Relaxed structures from a DFT study of interstitial B in GeSe2 (I-42d)

They can include metastable forms and reference structures, such as a clean host or a free molecule. Learned potentials proposed many of the starting structures, and made any amorphous part.

A periodic cell (BGe32Se64, charge -1), relaxed in r2SCAN+rVV10:
97
Lattice="0 -11.5864 -9.6418 -11.5864 0 -9.6418 11.5864 0 -9.6418" pbc="T T T"
Ge -0.744 -11.517 -28.242
Se -1.156 -10.453 -26.162
Ge -2.698 -8.976 -24.176
Ge 2.903 -8.685 -24.087
Se 1.42 -10.119 -22.919
Se -1.488 -7.238 -22.9
Se -4.387 -10.11 -22.745
Ge -2.898 -5.866 -21.724
Ge 2.906 -5.8 -21.643
Se -6.993 -10.164 -20.56
Se -1.448 -10.194 -20.489
Se 4.271 -10.176 -20.497
Se -4.406 -7.251 -20.506
Se 1.482 -7.269 -20.465
Se -1.475 -4.425 -20.486
Ge -0.02 -5.852 -19.301
B -10.391 -11.383 -19.169
Ge 5.803 -5.818 -19.23
Se -9.508 -9.79 -18.6
Se -1.762 -2.009 -18.319
Se 1.439 -10.173 -18.057
Se 7.171 -10.166 -18.079
Se -1.45 -7.299 -18.08
Se 4.369 -7.277 -18.062
Se -7.224 -7.2 -18.054
Se -4.359 -4.352 -18.071
Se 1.4 -4.413 -18.066
Se -4.304 -10.115 -18.019
Ge -11.23 -8.777 -17.196
Ge -5.785 -8.67 -16.865
Ge -0.003 -8.721 -16.858
Ge -0.128 -3.014 -16.918
Ge -5.795 -2.907 -16.859
Ge 5.83 -8.667 -16.801
Se 1.297 -1.441 -15.816
Se 4.307 -10.128 -15.702
Se 1.423 -7.264 -15.653
Se -4.329 -7.245 -15.651
Se -7.25 -4.365 -15.677
Se 4.303 -4.309 -15.721
Se -7.222 -10.111 -15.642
Se -1.424 -10.147 -15.607
Se 7.277 -7.358 -15.551
Se -10.199 -7.319 -15.642
Se -1.452 -4.433 -15.556
Se -4.358 -1.484 -15.625
Ge 2.819 -2.836 -14.606
Ge 2.914 -8.683 -14.475
Ge -2.916 -8.718 -14.438
Ge -8.644 -2.912 -14.436
Ge -2.895 -2.923 -14.438
Ge 8.732 -2.943 -14.433
Se -7.096 -1.474 -13.37
Se 4.257 -1.41 -13.373
Se -4.391 -10.185 -13.312
Se 4.374 -7.194 -13.337
Se 1.456 -4.297 -13.343
Se -1.489 -1.392 -13.31
Se 1.578 -10.16 -13.188
Se -1.473 -7.307 -13.192
Se -7.25 -7.24 -13.228
Se -10.097 -4.301 -13.179
Se -4.334 -4.346 -13.195
Se 7.26 -4.333 -13.229
Ge 2.958 -5.703 -12.162
Ge -8.439 -0.001 -12.114
Ge 2.833 -0.017 -12.084
Ge -2.887 -5.804 -12.014
Ge -2.963 -0.011 -12.043
Ge 8.59 -0.044 -12.042
Se 1.46 -7.099 -10.996
Se -1.464 -4.303 -10.858
Se 4.369 -4.308 -10.87
Se 7.082 -1.478 -10.911
Se -4.312 -7.239 -10.785
Se -7.223 -4.373 -10.797
Se 1.437 -1.47 -10.848
Se -1.69 -10.194 -10.731
Se -4.237 -1.517 -10.719
Se -9.922 -1.226 -10.728
Ge 5.796 -5.78 -9.663
Ge 0.053 -5.702 -9.7
Ge -5.673 -0.035 -9.592
Ge -0.006 -0.024 -9.633
Ge 5.722 -0.01 -9.629
Se -1.239 -7.297 -8.54
Se -4.327 -4.387 -8.387
Se 1.494 -4.298 -8.45
Se -1.411 -1.475 -8.388
Se 4.318 -1.482 -8.406
Se -7.168 -1.417 -8.384
Ge -5.751 -2.912 -7.214
Ge 0.035 -2.914 -7.188
Se -1.391 -4.38 -5.993
Se -4.294 -1.495 -6.007
Se 1.463 -1.473 -5.96
Se -1.475 -1.455 -3.554

A periodic cell (BGe32Se64, atomic moments summing to 0.7 μB), relaxed in r2SCAN+rVV10:
97
Lattice="0 -11.5864 -9.6418 -11.5864 0 -9.6418 11.5864 0 -9.6418" pbc="T T T"
Ge -0.807 -11.459 -28.137
Se -1.074 -10.345 -25.989
Ge -2.864 -8.852 -24.245
Se 1.447 -10.081 -22.974
Se -1.462 -7.325 -23.002
Se -4.356 -10.188 -22.903
Ge 2.832 -11.564 -21.752
Ge -8.473 -11.559 -21.695
Ge 2.926 -5.781 -21.641
Se -6.941 -10.123 -20.606
Se -1.415 -10.147 -20.555
Se -4.371 -7.269 -20.57
Se -1.446 -4.474 -20.573
Se 4.264 -10.152 -20.492
Se 1.485 -7.284 -20.518
Ge -5.62 -11.57 -19.262
Ge 0.006 -11.57 -19.3
Ge -0.018 -5.894 -19.328
Ge 5.799 -5.79 -19.211
B -10.444 -11.307 -19.067
Se -9.524 -9.717 -18.564
Se -1.759 -1.99 -18.296
Se 1.437 -10.142 -18.062
Se 7.104 -10.146 -18.086
Se -1.469 -7.313 -18.106
Se -7.182 -7.184 -18.101
Se -4.332 -4.364 -18.089
Se 1.387 -4.427 -18.109
Se -4.248 -10.08 -18.032
Se 4.303 -7.215 -18.048
Ge -11.192 -8.658 -17.159
Ge -0.025 -8.718 -16.851
Ge -5.74 -8.634 -16.883
Ge -0.113 -3.029 -16.923
Ge -5.799 -2.937 -16.878
Ge 5.713 -8.687 -16.845
Se 1.329 -1.437 -15.875
Se -7.185 -10.073 -15.667
Se 7.238 -7.317 -15.689
Se -7.252 -4.367 -15.663
Se 4.318 -4.258 -15.749
Se -1.43 -10.14 -15.578
Se 4.272 -10.126 -15.642
Se 1.399 -7.252 -15.648
Se -10.102 -7.221 -15.642
Se -4.301 -7.228 -15.631
Se -1.434 -4.449 -15.565
Se -4.372 -1.519 -15.631
Ge 2.843 -2.796 -14.621
Ge -8.624 -8.642 -14.454
Ge -2.897 -2.952 -14.454
Ge -2.91 -8.706 -14.401
Ge 2.855 -8.672 -14.435
Ge -8.643 -2.897 -14.428
Se 1.478 -4.256 -13.36
Se -1.454 -1.419 -13.36
Se 4.27 -1.352 -13.403
Se -4.385 -10.167 -13.265
Se 4.352 -7.19 -13.346
Se 7.293 -4.376 -13.317
Se -7.135 -1.473 -13.285
Se -7.208 -7.219 -13.2
Se -4.331 -4.352 -13.184
Se -10.09 -4.281 -13.159
Se 1.532 -10.132 -13.11
Se -1.466 -7.306 -13.142
Ge 8.706 -5.897 -12.158
Ge 2.975 -5.657 -12.172
Ge -2.875 -0.014 -12.09
Ge -2.891 -5.802 -11.982
Ge 8.588 -0.024 -11.983
Se 1.484 -7.044 -10.985
Se -1.47 -4.275 -10.852
Se 4.422 -4.276 -10.909
Se 7.083 -1.476 -10.879
Se 1.413 -1.434 -10.907
Se -7.221 -4.344 -10.78
Se -4.209 -1.478 -10.784
Se -4.323 -7.232 -10.744
Se -1.731 -10.148 -10.637
Se -9.965 -1.158 -10.621
Ge 5.835 -5.772 -9.716
Ge 0.078 -5.641 -9.699
Ge 5.676 -0.031 -9.63
Se -1.22 -7.228 -8.517
Se 1.523 -4.239 -8.454
Se -4.313 -4.352 -8.394
Se 4.288 -1.501 -8.391
Se -7.117 -1.375 -8.426
Se -1.402 -1.417 -8.397
Ge -5.718 -2.86 -7.22
Ge 0.063 -2.845 -7.202
Se -1.368 -4.304 -6.009
Se -4.276 -1.443 -5.99
Se 1.47 -1.429 -5.927
Ge -2.829 -2.89 -4.786
Se -1.465 -1.437 -3.485

A periodic cell (BGe32Se64, charge -3), relaxed in r2SCAN+rVV10:
97
Lattice="0 -11.5864 -9.6418 -11.5864 0 -9.6418 11.5864 0 -9.6418" pbc="T T T"
Ge 0.05 -9.124 -26.67
Se -1.52 -10.233 -25.252
Ge 2.85 -8.767 -24.106
Ge -2.811 -8.67 -24.13
Se -1.387 -7.205 -22.922
Se 1.461 -10.179 -22.812
Se -4.233 -10.029 -22.808
Ge -2.862 -5.823 -21.691
Ge 2.863 -5.82 -21.667
Ge -2.819 -11.526 -21.611
Ge -8.921 -11.337 -21.128
Se -6.677 -10.214 -20.957
Se -1.465 -4.357 -20.478
Se 4.295 -10.185 -20.445
Se -1.369 -10.102 -20.39
Se -4.31 -7.222 -20.431
Se 1.447 -7.185 -20.343
Ge -5.712 -11.573 -19.315
Ge 5.792 -5.848 -19.297
Ge -5.74 -5.769 -19.203
Ge 0.013 -5.689 -19.179
Se -9.064 -10.26 -18.89
Se -1.904 -1.649 -18.39
Se 4.373 -7.301 -18.067
Se -7.204 -7.244 -18.064
Se -4.327 -10.163 -17.975
Se 7.233 -10.19 -18.036
Se 1.483 -10.143 -17.998
Se -1.406 -7.186 -17.993
Se -4.329 -4.3 -17.967
Se 1.344 -4.145 -17.975
B -10.712 -10.828 -17.942
Ge -0.178 -2.497 -17.053
Ge 5.698 -2.95 -16.942
Ge -5.811 -8.719 -16.84
Ge 0.055 -8.653 -16.823
Ge 5.801 -8.734 -16.821
Ge -5.784 -2.872 -16.742
Se 1.207 -0.647 -16.451
Se -10.209 -7.516 -15.802
Se 7.243 -7.263 -15.655
Se -4.368 -7.239 -15.656
Se -7.218 -10.185 -15.604
Se -1.417 -10.093 -15.648
Se 4.362 -10.134 -15.557
Se 1.513 -7.227 -15.632
Se -7.259 -4.272 -15.55
Se 4.446 -4.346 -15.559
Se -1.234 -4.056 -15.568
Se -4.395 -1.407 -15.491
Ge 2.618 -2.841 -14.758
Ge -2.898 -8.662 -14.469
Ge 8.599 -2.956 -14.533
Ge -2.853 -2.822 -14.37
Ge 2.919 -8.673 -14.343
Ge -8.687 -2.836 -14.256
Se -4.401 -10.157 -13.417
Se -1.442 -7.2 -13.287
Se -10.164 -4.455 -13.296
Se 7.229 -4.434 -13.27
Se 4.243 -1.591 -13.301
Se -7.319 -7.297 -13.241
Se 4.397 -7.213 -13.21
Se 1.498 -4.446 -13.219
Se -4.273 -4.308 -13.186
Se -1.396 -1.415 -13.156
Se 1.44 -10.026 -13.128
Se -7.485 -1.324 -12.949
Ge 2.953 -0.097 -12.083
Ge -2.863 -5.802 -12.005
Ge 2.927 -5.783 -11.993
Se -10.596 -1.442 -11.13
Se 7.104 -1.442 -10.96
Se -1.661 -10.127 -10.937
Se -4.348 -7.275 -10.887
Se -7.243 -4.392 -10.847
Se 4.415 -4.356 -10.784
Se 1.479 -1.47 -10.799
Se 1.541 -7.258 -10.724
Se -1.42 -4.428 -10.731
Se -4.139 -1.44 -10.712
Ge 11.227 -0.113 -9.703
Ge 0.034 -5.893 -9.552
Ge 0.068 -0.009 -9.592
Ge 5.77 -0.009 -9.623
Se -4.379 -4.341 -8.525
Se -7.255 -1.364 -8.483
Se -1.358 -7.442 -8.427
Se 1.453 -4.386 -8.364
Se -1.378 -1.461 -8.4
Se 4.373 -1.45 -8.351
Ge 0.042 -2.908 -7.166
Se -4.356 -1.521 -6.155
Se -1.458 -4.365 -6.045
Se 1.434 -1.467 -5.909
Se -1.572 -1.508 -3.672
Ge -3.012 -0.011 -2.516

A periodic cell (BGe32Se64, charge -2, atomic moments summing to 0.7 μB), relaxed in r2SCAN+rVV10:
97
Lattice="0 -11.5864 -9.6418 -11.5864 0 -9.6418 11.5864 0 -9.6418" pbc="T T T"
Se -1.47 -9.988 -25.265
Se -4.305 -10.13 -22.962
Se 1.478 -10.157 -22.933
Se -1.558 -7.144 -22.736
Ge -2.87 -11.567 -21.745
Ge -2.953 -5.673 -21.327
Se 1.474 -7.395 -20.735
Se -7.027 -10.033 -20.576
Se -4.625 -7.338 -20.613
Se -1.4 -10.163 -20.522
Se 4.324 -10.176 -20.497
Se -0.911 -4.112 -19.921
Ge -5.717 -11.505 -19.305
Ge 0.264 -6.022 -19.226
Ge -0.176 -0.021 -19.099
B 0.566 -3.287 -18.713
Se -4.377 -4.407 -18.157
Se 1.457 -10.225 -18.077
Se -10.208 -10.081 -18.119
Se 7.233 -10.109 -18.116
Se -1.377 -7.362 -18.145
Se 4.371 -7.243 -18.108
Se -4.286 -10.145 -17.997
Se 1.809 -4.739 -18.019
Se -7.283 -7.23 -17.944
Se -1.806 -0.936 -17.689
Ge -0.23 -2.566 -16.979
Ge -0.007 -8.8 -16.873
Ge -5.775 -8.697 -16.868
Ge 5.81 -8.672 -16.875
Ge -5.796 -2.962 -16.918
Se -1.411 -4.254 -15.761
Se -7.226 -10.152 -15.685
Se 4.368 -10.118 -15.686
Se -4.292 -7.274 -15.675
Se 1.421 -7.31 -15.723
Se 7.197 -7.2 -15.655
Se -7.288 -4.333 -15.7
Se 4.381 -4.268 -15.688
Se -1.425 -10.203 -15.595
Se -10.128 -7.22 -15.624
Se -4.413 -1.522 -15.643
Se 1.409 -1.367 -15.647
Ge -8.669 -8.706 -14.492
Ge -2.872 -8.716 -14.453
Ge 2.884 -8.707 -14.471
Ge -2.877 -2.928 -14.492
Ge 2.834 -2.869 -14.542
Ge 8.711 -8.542 -14.386
Ge 8.621 -2.983 -14.408
Ge -8.634 -2.847 -14.415
Se 1.426 -4.372 -13.359
Se -7.198 -7.249 -13.347
Se -1.434 -7.238 -13.279
Se 4.317 -7.194 -13.34
Se 7.178 -4.411 -13.282
Se 4.328 -1.512 -13.276
Se -7.208 -1.394 -13.252
Se -1.45 -1.436 -13.324
Se -4.327 -10.143 -13.247
Se 1.532 -10.118 -13.197
Se -10.081 -4.322 -13.241
Se -4.324 -4.337 -13.25
Ge -8.651 -5.842 -12.11
Ge -2.881 -5.797 -12.071
Ge 2.868 -5.779 -12.106
Ge 2.91 -0.034 -12.097
Ge -8.659 -0.008 -11.829
Se -1.347 -10.202 -10.97
Se -7.159 -4.395 -10.965
Se 1.427 -7.215 -10.879
Se -1.439 -4.345 -10.878
Se 1.45 -1.472 -10.901
Se 7.216 -1.44 -10.879
Se -4.299 -7.233 -10.831
Se 4.262 -4.378 -10.809
Se -4.281 -1.399 -10.843
Se -10.334 -1.735 -10.294
Ge 5.708 -5.885 -9.658
Ge -5.771 -5.788 -9.654
Ge 0.009 -0.052 -9.668
Ge 0.008 -5.769 -9.648
Ge 5.796 -0.003 -9.647
Se -4.348 -4.322 -8.456
Se -7.188 -1.391 -8.496
Se -1.442 -7.192 -8.434
Se 1.44 -4.33 -8.426
Se -1.432 -1.474 -8.434
Se 4.365 -1.455 -8.44
Ge -5.769 -2.836 -7.261
Ge 0.006 -8.625 -7.217
Ge -0.006 -2.911 -7.184
Se -4.26 -1.463 -6.066
Se -1.447 -4.357 -5.991
Se 1.441 -1.463 -5.986
Se -1.482 -1.537 -3.587
Ge -2.886 -0.032 -2.428

A periodic cell (BGe16Se32, charge -1), relaxed in r2SCAN+rVV10 with forces of up to 0.11 eV/Å left:
49
Lattice="-11.5864 0 0 0 -11.5864 0 -5.7932 -5.7932 9.6418" pbc="T T T"
Ge -0.052 -5.81 0.013
Ge -11.639 -11.544 0.111
Ge -5.764 -5.798 0.058
Se -1.529 -1.566 1.116
B -10.666 -10.124 1.226
Se -8.856 -10.054 1.153
Se -4.398 -10.141 1.209
Se -7.247 -7.3 1.172
Se -10.191 -4.347 1.192
Se -4.301 -4.282 1.164
Se -7.234 -1.397 1.217
Se -1.52 -7.152 1.274
Ge -11.666 -8.739 2.346
Ge -11.649 -2.903 2.387
Ge -5.766 -2.863 2.369
Ge -5.816 -8.699 2.462
Se -7.229 -4.329 3.534
Se -10.179 -13.043 3.569
Se -4.358 -13.018 3.636
Se -13.141 -10.142 3.602
Se -10.206 -7.32 3.625
Se -4.356 -7.233 3.611
Se -13.052 -4.326 3.671
Se -7.049 -10.126 3.919
Ge -8.692 -2.903 4.74
Ge -2.923 -14.465 4.845
Ge -8.724 -8.697 4.83
Ge -2.954 -8.718 4.836
Se -13.065 -13.013 6.048
Se -7.28 -13.032 5.963
Se -10.165 -10.163 6.022
Se -13.099 -7.253 5.991
Se -7.298 -7.226 6.031
Se -10.139 -4.322 5.963
Se -4.363 -4.324 6.047
Se -4.368 -10.151 6.105
Ge -8.726 -11.618 7.216
Ge -14.506 -5.792 7.23
Ge -8.715 -5.756 7.219
Ge -14.49 -11.579 7.293
Se -12.786 -15.975 8.092
Se -7.264 -10.175 8.394
Se -10.102 -7.246 8.443
Se -7.298 -15.93 8.453
Se -15.957 -13.035 8.465
Se -10.137 -13.046 8.46
Se -13.024 -10.151 8.49
Se -15.95 -7.163 8.48
Ge -11.582 -5.796 9.587

A periodic cell (BGe32Se64, charge -3), relaxed in r2SCAN+rVV10:
97
Lattice="0 -11.5864 -9.6418 -11.5864 0 -9.6418 11.5864 0 -9.6418" pbc="T T T"
Ge -0.035 -8.716 -26.498
Se -1.52 -10.127 -25.322
Ge 2.901 -8.715 -24.105
Ge -2.862 -8.625 -24.049
Se -1.369 -7.145 -23.023
Se -4.225 -10.161 -22.853
Se 1.445 -10.154 -22.919
Ge 8.601 -11.564 -21.709
Se -1.016 -3.954 -20.94
Se 4.355 -10.121 -20.634
Se -4.821 -7.594 -20.628
Se -7.233 -10.162 -20.46
Se 1.456 -7.165 -20.491
Se -1.37 -10.185 -20.43
B -3.349 -6.328 -19.998
Ge -0.136 -5.628 -19.551
Ge 5.694 -11.539 -19.282
Ge 5.797 -5.838 -19.28
Se -1.829 -7.159 -18.953
Se -4.117 -4.815 -18.847
Se 7.197 -10.061 -18.164
Se -10.195 -10.132 -18.118
Se 4.343 -7.26 -18.061
Se -1.506 -1.425 -18.075
Se -4.356 -10.179 -18
Se 1.285 -4.505 -17.996
Se 1.584 -10.369 -17.9
Se -7.38 -7.222 -17.861
Ge 0.012 -8.593 -17.144
Ge -5.816 -8.686 -16.866
Ge -0.093 -2.929 -16.906
Ge 5.76 -2.913 -16.903
Ge 5.781 -8.71 -16.837
Se -1.654 -4.282 -15.763
Se -7.14 -4.201 -15.81
Se -10.142 -7.292 -15.676
Se -4.286 -7.288 -15.724
Se 1.555 -7.34 -15.673
Se 4.294 -4.356 -15.72
Se 1.384 -1.499 -15.711
Se -7.217 -10.156 -15.629
Se 4.412 -10.155 -15.559
Se -1.303 -10.135 -15.641
Se 7.195 -7.257 -15.609
Se -4.465 -1.3 -15.501
Ge -2.81 -8.753 -14.549
Ge -8.564 -2.93 -14.526
Ge 2.839 -2.926 -14.503
Ge -3.006 -2.785 -14.49
Ge 2.916 -8.698 -14.418
Se -4.347 -10.053 -13.268
Se -7.214 -7.256 -13.317
Se -1.459 -7.216 -13.316
Se -10.016 -4.362 -13.327
Se 1.351 -4.354 -13.347
Se -4.363 -4.335 -13.277
Se 7.257 -4.33 -13.304
Se 4.304 -1.51 -13.298
Se 1.483 -10.177 -13.22
Se 4.289 -7.225 -13.163
Se -1.421 -1.557 -13.201
Se -7.22 -1.446 -13.221
Ge -8.641 -5.816 -12.082
Ge -2.908 -5.787 -12.108
Ge 2.75 -5.8 -12.083
Ge 8.94 -5.525 -12.083
Ge 2.892 -0.026 -12.086
Ge -8.684 -0.04 -12.013
Ge -2.789 -0.031 -12.016
Se -1.476 -10.157 -10.876
Se 1.332 -7.253 -10.852
Se -4.322 -7.238 -10.863
Se -7.205 -4.379 -10.85
Se 1.446 -1.484 -10.93
Se -1.503 -4.36 -10.817
Se 4.145 -4.394 -10.819
Se -10.17 -1.471 -10.827
Se -4.311 -1.437 -10.839
Se 7.181 -1.409 -10.827
Ge 5.547 -6.007 -9.769
Ge 11.536 -0.017 -9.658
Ge -0.053 -5.791 -9.608
Ge -5.761 -0.003 -9.635
Ge 0.142 -0.016 -9.587
Se -7.243 -1.488 -8.514
Se -1.361 -1.491 -8.478
Se -1.478 -7.251 -8.398
Se -4.369 -4.378 -8.421
Se 1.438 -4.38 -8.412
Se 4.293 -1.222 -8.305
Ge 6.016 -2.83 -7.523
Ge 0.039 -2.89 -7.199
Se -4.363 -1.437 -6.136
Se -1.454 -4.301 -6.021
Se 1.467 -1.469 -5.958
Ge -2.959 -2.871 -4.877
Se -1.553 -1.359 -3.712

A periodic cell (BGe16Se32, charge -3), relaxed in r2SCAN+rVV10 with forces of up to 0.17 eV/Å left:
49
Lattice="-11.5864 0 0 0 -11.5864 0 -5.7932 -5.7932 9.6418" pbc="T T T"
Ge -6.235 -0.052 0.086
Se -1.447 -1.816 0.661
Se -7.159 -7.201 1.052
Ge -10.139 -11.705 1.225
Se -4.629 -10.286 1.243
Se -1.367 -7.163 1.213
Se -4.11 -4.544 1.21
Se -9.757 -9.365 1.298
Se -10.122 -4.352 1.347
Se -7.883 -1.232 1.344
Ge -5.772 -2.951 2.146
Ge -11.743 -2.845 2.308
Ge -5.847 -8.616 2.404
Ge -11.508 -8.475 2.556
Se -4.144 -13.14 3.436
Se -10.723 -12.567 3.377
Se -12.981 -10.074 3.544
Se -4.286 -7.222 3.515
Se -6.85 -4.514 3.653
Se -7.184 -9.96 3.812
Se -12.868 -4.304 3.787
Se -10.274 -7.056 4.011
Ge -8.648 -3.094 4.494
Ge -2.905 -8.693 4.745
Ge -14.474 -14.465 4.846
Ge -8.768 -8.6 4.984
Se -7.127 -13.18 5.831
Se -4.259 -10.25 5.897
Se -10.061 -10.278 6.049
Se -13.151 -7.203 5.999
Se -4.413 -4.32 5.972
Se -12.989 -13.098 6.157
Se -7.384 -7.317 6.343
Se -9.842 -4.328 6.297
Ge -8.511 -11.816 7.076
Ge -14.356 -11.513 7.244
Ge -14.712 -5.871 7.208
Ge -8.725 -5.811 7.655
Se -16.2 -7.442 8.105
Se -10.091 -13.138 8.3
Se -7.211 -10.257 8.318
Se -13.275 -15.953 8.365
Se -15.845 -12.94 8.406
Se -12.91 -10.088 8.468
Se -10.457 -7.291 8.691
Se -6.872 -16.372 8.833
B -5.827 -6.422 9.45
Ge -11.362 -11.588 9.572
Ge -17.303 -11.529 9.638

A periodic cell (BGe16Se32, charge -2, net moment 1 μB), relaxed in HSE06 with forces of up to 0.12 eV/Å left:
49
Lattice="-11.5864 0 0 0 -11.5864 0 -5.7932 -5.7932 9.6418" pbc="T T T"
Ge -11.379 -6.024 0.044
Ge -0.203 -11.613 0.093
B -11.04 -3.281 0.52
Se -4.397 -4.398 1.018
Se -7.193 -1.43 1.071
Se -10.245 -10.157 1.158
Se -1.4 -7.343 1.177
Se -9.836 -4.744 1.237
Se -4.367 -10.119 1.297
Se -7.284 -7.238 1.331
Se -1.806 -0.921 1.519
Ge -11.813 -2.535 2.245
Ge -5.792 -2.927 2.259
Ge -11.613 -8.752 2.459
Ge -5.825 -8.687 2.482
Se -13.001 -4.227 3.427
Se -4.403 -13.093 3.534
Se -7.254 -4.291 3.477
Se -10.231 -12.96 3.62
Se -13.107 -10.07 3.72
Se -7.242 -10.145 3.67
Se -10.149 -7.351 3.663
Se -4.379 -7.237 3.675
Ge -8.748 -2.856 4.688
Ge -2.913 -2.946 4.692
Ge -8.769 -8.813 4.917
Ge -14.483 -8.599 4.924
Se -10.117 -4.44 5.813
Se -13.094 -13.049 5.871
Se -4.275 -4.371 5.941
Se -7.426 -13.12 6.044
Se -4.338 -10.144 5.997
Se -7.292 -7.321 6.021
Se -10.166 -10.244 6.084
Se -13.06 -7.194 6.13
Ge -14.529 -11.68 7.144
Ge -8.668 -5.757 7.124
Ge -14.503 -5.748 7.411
Ge -8.688 -11.621 7.548
Se -7.105 -15.956 8.228
Se -16.024 -13.199 8.153
Se -10.442 -13.194 8.284
Se -12.9 -15.796 8.356
Se -13.078 -10.275 8.356
Se -10.107 -7.108 8.416
Se -16.149 -7.523 8.918
Se -6.722 -9.902 8.994
Ge -11.565 -17.265 9.606
Ge -11.668 -11.726 9.588

A periodic cell (BGe16Se32, charge -3), relaxed in HSE06 with forces of up to 0.15 eV/Å left:
49
Lattice="-11.5864 0 0 0 -11.5864 0 -5.7932 -5.7932 9.6418" pbc="T T T"
Ge -5.697 -5.807 0.014
Ge -11.578 -5.794 0.134
Se -9.115 -10.196 0.446
Se -1.85 -1.699 0.825
Se -4.232 -4.312 1.108
Se -1.342 -7.398 1.23
Se -7.134 -7.287 1.181
Se -7.122 -1.354 1.185
Se -4.265 -10.18 1.279
Se -10.298 -4.2 1.347
B -10.768 -10.792 1.377
Ge -11.772 -2.504 2.238
Ge -11.594 -9.101 2.332
Ge -5.683 -2.882 2.345
Ge -5.735 -8.731 2.435
Se -10.421 -12.221 2.836
Se -10.191 -7.524 3.467
Se -4.271 -13.004 3.579
Se -7.159 -10.196 3.646
Se -6.978 -4.32 3.613
Se -4.387 -7.247 3.674
Se -13.172 -10.102 3.823
Se -12.831 -4.017 3.761
Ge -8.798 -2.836 4.366
Ge -8.697 -8.789 4.764
Ge -14.497 -14.388 4.923
Ge -14.478 -8.535 5.004
Se -10.003 -4.552 5.628
Se -7.279 -13.228 5.976
Se -10.049 -10.252 6.045
Se -7.263 -7.396 6
Se -13.073 -12.938 6.128
Se -4.338 -10.084 6.124
Se -4.341 -4.181 6.166
Se -13.285 -6.976 6.256
Ge -8.725 -5.844 7.048
Ge -8.589 -11.748 7.167
Ge -14.458 -11.454 7.337
Ge -14.692 -5.431 7.819
Se -12.49 -15.906 8.001
Se -16.298 -7.167 8.184
Se -7.41 -15.96 8.308
Se -10.115 -13.071 8.421
Se -7.227 -10.283 8.437
Se -10.11 -7.262 8.369
Se -12.926 -10.092 8.516
Se -15.785 -12.906 8.626
Ge -11.469 -17.324 9.555
Ge -6.139 -5.896 9.586

A periodic cell (BGe16Se32, charge -2, net moment 1 μB), relaxed in DD-RSH-CAM:
49
Lattice="-11.5864 0 0 0 -11.5864 0 -5.7932 -5.7932 9.6418" pbc="T T T"
Ge -11.377 -6.013 0.046
Ge -0.199 -11.607 0.102
B -11.039 -3.274 0.521
Se -4.396 -4.401 1.02
Se -7.193 -1.436 1.072
Se -10.243 -10.153 1.167
Se -1.395 -7.335 1.176
Se -9.832 -4.737 1.235
Se -4.372 -10.12 1.294
Se -7.28 -7.236 1.327
Se -1.804 -0.918 1.522
Ge -5.795 -2.935 2.259
Ge -11.814 -2.532 2.251
Ge -11.614 -8.744 2.457
Ge -5.827 -8.688 2.479
Se -13.003 -4.224 3.429
Se -4.406 -13.103 3.531
Se -7.259 -4.294 3.477
Se -10.236 -12.969 3.631
Se -13.107 -10.064 3.715
Se -7.243 -10.142 3.67
Se -10.147 -7.351 3.662
Se -4.377 -7.243 3.67
Ge -8.748 -2.862 4.692
Ge -2.911 -2.942 4.694
Ge -8.767 -8.809 4.915
Ge -14.486 -8.604 4.921
Se -10.117 -4.443 5.817
Se -13.094 -13.047 5.872
Se -4.275 -4.368 5.939
Se -7.424 -13.127 6.042
Se -4.336 -10.143 5.997
Se -7.292 -7.323 6.028
Se -10.162 -10.246 6.071
Se -13.06 -7.202 6.131
Ge -14.531 -11.682 7.142
Ge -8.667 -5.759 7.126
Ge -14.503 -5.751 7.39
Ge -8.685 -11.623 7.537
Se -7.105 -15.962 8.23
Se -16.032 -13.192 8.153
Se -10.447 -13.186 8.276
Se -12.911 -15.814 8.361
Se -13.079 -10.279 8.351
Se -10.107 -7.109 8.418
Se -16.142 -7.509 8.933
Se -6.718 -9.893 9.005
Ge -11.566 -17.273 9.61
Ge -11.667 -11.724 9.585

A periodic cell (BGe16Se32, charge -3), relaxed in DD-RSH-CAM with forces of up to 0.15 eV/Å left:
49
Lattice="-11.5864 0 0 0 -11.5864 0 -5.7932 -5.7932 9.6418" pbc="T T T"
Ge -5.696 -5.807 0.02
Ge -11.577 -5.793 0.137
Se -9.117 -10.2 0.436
Se -1.845 -1.703 0.826
Se -4.234 -4.309 1.106
Se -1.338 -7.399 1.228
Se -7.134 -7.287 1.181
Se -7.118 -1.358 1.184
Se -4.263 -10.18 1.276
Se -10.299 -4.2 1.347
B -10.769 -10.791 1.372
Ge -11.766 -2.504 2.236
Ge -11.591 -9.097 2.332
Ge -5.681 -2.881 2.343
Ge -5.734 -8.733 2.427
Se -10.418 -12.222 2.826
Se -10.184 -7.531 3.471
Se -4.269 -13.014 3.581
Se -7.157 -10.186 3.645
Se -6.979 -4.31 3.613
Se -4.391 -7.258 3.676
Se -13.169 -10.089 3.825
Se -12.83 -4.004 3.761
Ge -8.803 -2.839 4.372
Ge -8.695 -8.791 4.77
Ge -14.493 -14.387 4.93
Ge -14.481 -8.534 5.011
Se -10.007 -4.553 5.632
Se -7.282 -13.231 5.975
Se -10.051 -10.255 6.041
Se -7.266 -7.393 5.997
Se -13.071 -12.936 6.13
Se -4.339 -10.082 6.126
Se -4.338 -4.18 6.166
Se -13.288 -6.978 6.262
Ge -8.728 -5.847 7.046
Ge -8.589 -11.746 7.161
Ge -14.459 -11.455 7.333
Ge -14.693 -5.432 7.817
Se -12.498 -15.913 8.008
Se -16.297 -7.163 8.181
Se -7.416 -15.968 8.307
Se -10.114 -13.058 8.42
Se -7.23 -10.292 8.44
Se -10.111 -7.254 8.372
Se -12.925 -10.104 8.515
Se -15.784 -12.896 8.628
Ge -11.471 -17.323 9.56
Ge -6.141 -5.9 9.581
